Compound & Symmetry & Case & lab value & Method & Remark & Result \\
\hline
GaBNSb & P-6m2, hexagonal & - & - & PBE+D3(BJ) & - & density of states within about 0.2 eV of the Fermi energy 0.095 states/eV per atom \\
Al2Cu & I4/mmm, tetragonal & at 9 GPa & Al2Cu (I4/mcm) at ambient pressure: volume = 14.96 Å³/atom (diffraction) & EAM (force field) & - & average volume per atom 12.8 Å³/atom \\
In2GaAlO6 & P-6m2 & +3.6% biaxial strain in the (0001) plane, other dimensions held & - & PBEsol & without LO-TO splitting & highest phonon wavenumber at q = 0 (without LO–TO splitting) 673 cm⁻¹ \\
24R-SiC & - & under biaxial strain of +3% in the (0001) plane, other dimensions fixed & unstrained SiC (cubic, F-43m): smallest direct gap = 6.0 eV (300 K) & GFN1-xTB (tight binding) & - & calculated min. direct gap 2.800 eV \\